First-principles data

At the RPBE level, Ga3P2Sb (I-4m2) shows an elastic constant C33 of 97.15 GPa, an elastic constant C44 of 46.87 GPa, a Poisson's ratio (Hill average) of 0.231, a Vickers hardness (empirical estimate) of 5.890 GPa, a longitudinal speed of sound in a polycrystal of 5.022 km/s and a transverse speed of sound in a polycrystal of 2.970 km/s.

According to PBEsol, Li3Ag (P63/mmc) has an elastic constant C33 of 58.19 GPa, an elastic constant C44 of 13.46 GPa, a Poisson's ratio (Hill average) of 0.278, a longitudinal speed of sound in a polycrystal of 3.755 km/s, a transverse speed of sound in a polycrystal of 2.082 km/s and an elastic Debye temperature of 272.1 K.

According to PBE+D3(BJ), ordered GaSe0.5S0.5 (P-3m1) has an elastic constant C33 of 38.20 GPa, an elastic constant C44 of 9.52 GPa and a Poisson's ratio (Hill average) of 0.244.

According to PBE, Al5W (P6322) has an elastic constant C33 of 284.4 GPa and an elastic constant C44 of 107.2 GPa.

At the PBE+U+D3 level, Cu3NaOS (R3m) shows an elastic constant C33 of 89.22 GPa, an elastic constant C44 of 4.05 GPa, a Poisson's ratio (Hill average) of 0.449, a longitudinal speed of sound in a polycrystal of 3.538 km/s, a transverse speed of sound in a polycrystal of 1.078 km/s and an elastic Debye temperature of 139.1 K.

According to optB88-vdW, ordered PbSe0.5Te0.5 (R-3m) has an elastic constant C33 of 65.66 GPa, an elastic constant C44 of 42.47 GPa, a Poisson's ratio (Hill average) of 0.259, a longitudinal speed of sound in a polycrystal of 3.191 km/s, a transverse speed of sound in a polycrystal of 1.819 km/s and an elastic Debye temperature of 189.1 K.

According to PBEsol, CuPt-type In0.5Ga0.5P has an elastic constant C33 of 149.2 GPa, an elastic constant C44 of 35.49 GPa, a Poisson's ratio (Hill average) of 0.270, a Vickers hardness (empirical estimate) of 6.028 GPa, a longitudinal speed of sound in a polycrystal of 5.301 km/s and a transverse speed of sound in a polycrystal of 2.976 km/s.

According to GFN1-xTB (tight binding), AsB (P-6m2) has an elastic constant C33 of 23.25 GPa and an elastic constant C44 of 1.67 GPa.

According to RPBE, wurtzite CdSe has an elastic constant C33 of 68.04 GPa and an elastic constant C44 of 12.83 GPa. Experimentally, CdSe (P63mc) has a C33 of 83.6 GPa (hexagonal) and a C44 of 13.2 GPa (at room temperature, on a single crystal).

At the PBE level, In2AlN3 (I-4m2) (on the lattice of Ga2AlN3) shows an elastic constant C33 of 335.2 GPa and an elastic constant C44 of 43.25 GPa.

According to r2SCAN, InGa2Al3As6 (P31m) has an elastic constant C33 of 153.4 GPa, an elastic constant C44 of 34.05 GPa, a Poisson's ratio (Hill average) of 0.256, a Vickers hardness (empirical estimate) of 6.294 GPa, a longitudinal speed of sound in a polycrystal of 5.263 km/s and a transverse speed of sound in a polycrystal of 3.014 km/s.

At the LDA level, ordered RbCaAs0.5Sb0.5 (P4mm) shows an elastic constant C33 of 37.62 GPa, an elastic constant C44 of 7.04 GPa, a Poisson's ratio (Hill average) of 0.286, a longitudinal speed of sound in a polycrystal of 3.288 km/s, a transverse speed of sound in a polycrystal of 1.802 km/s and an elastic Debye temperature of 182.2 K.

According to PBE, ordered Ta0.5Nb0.5N (P-6m2) has an elastic constant C33 of 787.0 GPa, an elastic constant C44 of 224.8 GPa, a Poisson's ratio (Hill average) of 0.216, a longitudinal speed of sound in a polycrystal of 7.430 km/s, a transverse speed of sound in a polycrystal of 4.473 km/s and an elastic Debye temperature of 663.4 K.

According to PBE, ordered Si0.75Ge0.25 (P-4m2) has an elastic constant C33 of 141.3 GPa, an elastic constant C44 of 71.13 GPa, a Poisson's ratio (Hill average) of 0.207, a Vickers hardness (empirical estimate) of 8.994 GPa, a longitudinal speed of sound in a polycrystal of 7.233 km/s and a transverse speed of sound in a polycrystal of 4.398 km/s.

According to PBEsol, C2MoSi (P3m1) has an elastic constant C33 of 477.1 GPa, an elastic constant C44 of 58.77 GPa, a Poisson's ratio (Hill average) of 0.340, a longitudinal speed of sound in a polycrystal of 7.927 km/s, a transverse speed of sound in a polycrystal of 3.906 km/s and an elastic Debye temperature of 581.0 K.

At the PBEsol level, ordered In0.5Al0.5N (P3m1) shows an elastic constant C33 of 332.1 GPa, an elastic constant C44 of 62.33 GPa, a Poisson's ratio (Hill average) of 0.297, a Vickers hardness (empirical estimate) of 11.47 GPa, a longitudinal speed of sound in a polycrystal of 6.942 km/s and a transverse speed of sound in a polycrystal of 3.728 km/s.

According to rev-vdW-DF2, 2H-WTe2 (P63/mmc) has an elastic constant C33 of 46.99 GPa, an elastic constant C44 of 21.21 GPa and a Poisson's ratio (Hill average) of 0.177.

According to PBEsol, BaClPSr (P4/mmm) has an elastic constant C33 of 110.2 GPa, an elastic constant C44 of 14.42 GPa, a Poisson's ratio (Hill average) of 0.257, a longitudinal speed of sound in a polycrystal of 4.220 km/s, a transverse speed of sound in a polycrystal of 2.415 km/s and an elastic Debye temperature of 256.3 K.

At the PBE level, Ba2HfZrO6 (P4/mmm) shows an elastic constant C33 of 296.4 GPa and an elastic constant C44 of 93.60 GPa.

According to LDA, BP (P-6m2) has an elastic constant C33 of 25.97 GPa, an elastic constant C44 of 6.63 GPa and a Poisson's ratio (Hill average) of 0.230. As measured, BP (F-43m) has a Poisson's ratio of 0.19.

According to GFN1-xTB (tight binding), C5HfSi4 (P3m1) has an elastic constant C33 of 343.4 GPa and an elastic constant C44 of 6.74 GPa.

According to PBE, KLaNb2O6 (P4/mmm) has an elastic constant C33 of 378.4 GPa and an elastic constant C44 of 64.15 GPa.

At the rVV10 level, ordered WSe0.5Te1.5 (P3m1) shows an elastic constant C33 of 52.86 GPa, an elastic constant C44 of 16.22 GPa and a Poisson's ratio (Hill average) of 0.218.

According to PBE, t-O2Zr has an elastic constant C33 of 208.0 GPa, an elastic constant C44 of 11.52 GPa, a Poisson's ratio (Hill average) of 0.351, a longitudinal speed of sound in a polycrystal of 6.032 km/s, a transverse speed of sound in a polycrystal of 2.890 km/s and an elastic Debye temperature of 427.1 K. Experimentally, it has a Poisson's ratio of 0.31 (tetragonal, TZP ceramic). Experimentally, O2Zr (phase not stated) has a longitudinal speed of sound of 7020 m/s, or 7.02 km/s (ceramic, sample density 5.70 g/cm3) and a transverse speed of sound of 3660 m/s (ceramic, sample density 5.70 g/cm3).